DFT results

calcium ferrite-type CaAl2O4, ε_biax = -3% in the (001) plane by PBEsol -> energy relative to the unstrained structure 22.69 meV atom⁻¹, mean in-plane stress (negative in compression) -13.42 GPa
diindium selenide (C2/m, #12), ε_biax = -2.4% in the (100) plane by WC -> DOS within ~0.2 eV of E_F 0.235 states/eV per atom
PbCdSSe (R3m, #160) by PET-OMAD-S (machine-learned potential) -> G_VRH 24.98 GPa, modulus of elasticity (Hill average) 66.15 GPa, elastic constant C11 93.67 GPa, elastic constant C12 48.08 GPa, elastic constant C13 47.22 GPa, elastic constant C33 91.92 GPa
Ag12NiIn3 (P4/mmm), +2.4% uniaxial strain along [001] by r2SCAN -> strain averaged over the two transverse directions -0.978 %
Co5Ru3 (Cmmm, #65) by LDA -> net spin moment 0.57 μB/atom
BiTeSe3 (P21/m), at 1 GPa by PBEsol -> DOS within ~0.2 eV of E_F 0.348 states/eV per atom
AlIn2AsSb2 (F222, #22), +2% [001] uniaxial strain by r2SCAN -> average volume per atom 24.9 Å3/atom
wolframite-type ScNbO4 (P2/c) by HSE06 -> computed minimum direct band gap 5.174 eV; vs experiment: band gap = 4.8 eV (monoclinic wolframite-type, powder, UV-vis diffuse reflectance)
C10H6Cl2N2S2 (P-1, #2), external pressure of 3 GPa by SCAN+rVV10 -> hole conductivity effective mass (directional harmonic mean) 3.474 m₀
K2Ge2F4ICl (Pm, #6) by r2SCAN -> average volume per atom 25.6 Å3/atom
V4Co5Sb5 (I-4), -1% biaxial strain in the (100) plane by PBEsol -> energy relative to the unstrained structure 2.878 meV atom⁻¹, mean in-plane stress (negative in compression) -2.787 GPa
CuSrBaAsO (Cm, #8) by r2SCAN -> hole conductivity effective mass (directional harmonic mean) 0.367 m₀
rock-salt CdS (Fm-3m), +3.6% biaxial strain in the (111) plane by LDA -> average volume per atom 19.8 Å3/atom; vs experiment: unstrained CdS (F-43m): volume = 24.81 Å³/atom (diffraction)
NbAuAl (P63/mmc) by HISS -> computed energy gap 0.00 eV
ordered Hf3Co2Si1.5Ge1.5 (Amm2, #38) by PBEsol -> DOS within ~0.4 eV of E_F 0.734 states/eV per atom
wurtzite magnesium telluride (P6_3mc, #186), +5.4% shear deformation between [1-100] and [11-20] by LDA -> electron band mass 0.15 m₀